Calculated properties

NaPd2Zn3 (P6/mmm, No. 191) by r²SCAN => ΔE_f -0.41 eV/atom
PmMgZn4 (F-43m) by r²SCAN => ΔE_f -0.25 eV/atom
NaI (P6_3/mmc, No. 194) by GGA-PBE => ΔE_f -1.25 eV/atom; vs experiment: NaI (Fm-3m): formation enthalpy = -288 kJ/mol (298 K)
La2Pd2Pb (P4/mbm, No. 127) by r2SCAN+rVV10 => ΔE_f -0.90 eV/atom
CaGeF6 (Fm-3m) by r2SCAN0 => ΔE_f -3.40 eV/atom
Rb2SiO3 (Cmcm, No. 63) by GGA-PBE => ΔE_f -2.25 eV/atom; vs experiment: Rb2SiO3 (phase not stated): formation enthalpy = -366.38 kcal/mol (298 K)
LuOF (Pnma, No. 62) by HSE => ΔE_f -3.90 eV/atom
FeAsO4 (Cc, No. 9) by r2SCAN+U => ΔE_f -1.49 eV/atom; vs experiment: FeAsO4 (P21/c): formation enthalpy = -899 kJ/mol (298.15 K, calorimetry)